{"compound": "Mo1 S2 Se2 Ta1", "space_group": "P-6m2", "system": "-0.8% equibiaxial strain in (0001)", "method": "r2SCAN+D3(BJ)", "atomic volume [Å³/atom]": 20}
{"compound": "K1 O6 Sn1 Ta2", "space_group": "Fm-3m", "method": "PBEsol", "Poisson's ratio (Voigt–Reuss–Hill average)": 0.324, "vL (polycrystal) [km s⁻¹]": 6.309, "shear sound speed (polycrystalline) [km s⁻¹]": 3.221, "Debye temperature (elastic) [K]": 458.5}
{"compound": "Pt2 S4 Se2 Zr1", "space_group": "P3m1", "method": "LDA (VWN)", "remark": "doubtful: the gap is so narrow that the bands may be inverted", "hole effective mass (harmonic mean over directions) [m0]": 1.071}
{"compound": "Al1 Ga5 N3 P3", "space_group": "P3m1", "method": "PET-MAD-S 1.6 (machine-learned potential)", "Hill-averaged shear modulus GH [GPa]": 64.52, "E_Hill [GPa]": 163.7, "elastic constant C11 [GPa]": 198.4, "elastic constant C12 [GPa]": 70.81, "elastic constant C13 [GPa]": 66.12, "elastic constant C33 [GPa]": 262.4}
{"compound": "Hf1 Pt2 Se8 V1", "space_group": "P2/m", "system": "in the ferromagnetic phase", "method": "r2SCAN+D3(BJ)", "enthalpy of formation [eV atom⁻¹]": -0.7}
{"compound": "As1 Au1 Cs2", "space_group": "Cmcm", "method": "GW (G0W0 from PBEsol)", "computed Eg [eV]": 1.6}
{"compound": "Ag1 Ba4 Cu1 O8", "space_group": "Cmmm", "method": "r²SCAN", "electronic DOS in a window of about ±0.4 eV centered on the Fermi energy [states/eV per atom]": 0.485}
{"compound": "Nb2Ir5Mn", "space_group": "Amm2", "method": "PBEsol+DMFT", "maximum PM-phase persistent d-shell moment [μ_B]": 2.713, "maximum short-time (τ = 0) d-shell moment [μ_B]": 3.111}
{"compound": "Cu1 F6 Sc1", "space_group": "R-3m", "method": "PBEsol", "max. atomic spin moment ms [μ_B]": 1.054}
{"compound": "Cd1 Pb1 S4 Tl2", "space_group": "P4/nbm", "method": "PBEsol", "atomic volume [Å³/atom]": 25}
{"compound": "CdPb4Se5", "space_group": "I4/mmm", "system": "+1% biaxial strain in the (110) plane", "method": "DD-PBE0", "computed Eg [eV]": 0.6}
{"compound": "C1 Si1 W4", "space_group": "P4/mcc", "method": "r²SCAN", "electronic DOS in a window of about ±0.4 eV centered on the Fermi energy [states/eV per atom]": 0.502}
{"compound": "ScTiCu", "space_group": "P-62m", "method": "HSE06", "computed Eg [eV]": 0.0}
{"compound": "Hf1 Te6 V1 Zr1", "space_group": "R3", "method": "optB88-vdW", "net magnetization [μ_B/atom]": 0.2}
{"compound": "Ge1 Si1 Sn2", "space_group": "R-3m", "system": "+2.4% biaxial strain parallel to (11-20), zero out-of-plane strain", "method": "r²SCAN", "computed Eg [eV]": 0.0}
{"compound": "C2 Hf3 S2 Ti1", "space_group": "P-3m1", "method": "r²SCAN", "atomic volume [Å³/atom]": 14}
{"compound": "Mn5 Pt1", "space_group": "P-62m", "system": "in the Mn5Ni lattice", "method": "r²SCAN", "bulk elastic modulus [GPa]": 435}
{"compound": "Ir3 Mo1 Nb4", "space_group": "I4/mmm", "method": "PBEsol", "atomic volume [Å³/atom]": 16}
{"compound": "Sb2 Te3", "space_group": "P21/m", "method": "r2SCAN+D4", "enthalpy of formation [eV atom⁻¹]": -0.1, "observed": "Sb2 Te3 (R-3m): formation enthalpy = -13.9 kcal/mol, or -0.121 eV/atom (298 K, EMF)"}
{"compound": "Mg3 Pd2 Zn1", "space_group": "Cmmm", "system": "in the Mg3Au2Zn lattice", "method": "TM", "electronic DOS in a window of about ±0.2 eV centered on the Fermi energy [states/eV per atom]": 0.331}
{"compound": "Ag1 As1 Sr1", "space_group": "P63/mmc", "method": "HSE06", "shear sound speed (polycrystalline) [km s⁻¹]": 2.391, "Debye temperature (elastic) [K]": 269.6, "observed": "Debye temperature = 220 K (single crystal, calorimetric, low-temperature Cp/T fit with T^3 and T^5 terms)"}
{"compound": "Bi2 Hf5 N3", "space_group": "R-3m", "system": "in the Hf5In2N3 lattice", "method": "r²SCAN", "avg. NN distance rNN [angstrom]": 2.411, "⟨d⟩ from the Bi site to its 12 NNs [angstrom]": 3.141}
{"compound": "B1 UAs", "method": "LDA", "energy difference ΔE with respect to the Pm-3m phase [meV per atom]": -122.2, "Poisson's ratio (Voigt–Reuss–Hill average)": 0.317}
{"compound": "Co3 Fe3 Ni2", "space_group": "Fmmm", "method": "SevenNet-l3i5 (machine-learned potential)", "remark": "without LO-TO splitting", "maximum zone-center phonon frequency (no LO-TO splitting) [cm-1]": 287}
{"compound": "C2 Cl4 N3 P1", "space_group": "Cmcm", "method": "LDA", "atomic volume [Å³/atom]": 17}
{"compound": "Pu1 Sn2", "space_group": "Cmmm", "method": "HISS", "net magnetization [μ_B/atom]": 0.0}
{"compound": "Cd4 Sb2 Se1", "space_group": "I4/mmm", "system": "in the Cd4Sb2S lattice", "method": "r2SCAN+D3(BJ)-ATM+SOC", "electronic DOS in a window of about ±0.2 eV centered on the Fermi energy [states/eV per atom]": 0.370}
{"compound": "Cd3 Pb1 S3 Se1", "space_group": "R3m", "method": "PBEsol", "average electron effective mass [m0]": 0.25}
{"compound": "Be2Sn2P3Sb", "space_group": "C2", "method": "r²SCAN", "⟨d⟩ from the Sb site to its 2 NNs [angstrom]": 2.438}
{"compound": "C1 Si13", "space_group": "Imm2", "system": "under an applied pressure of 5 GPa", "method": "r²SCAN", "longest Si bond length in the first coordination shell [angstrom]": 2.337, "relative volume variation [%]": -4.398}
{"compound": "Cu4 S1 Se1 Si2 Te4", "space_group": "Cm", "method": "PBEsol", "atomic volume [Å³/atom]": 23}
{"compound": "CrPt4Au3", "space_group": "I4/mmm", "system": "on the lattice of CrPt4Cu3", "method": "PBEsol+DMFT", "computed Eg [eV]": 0.0}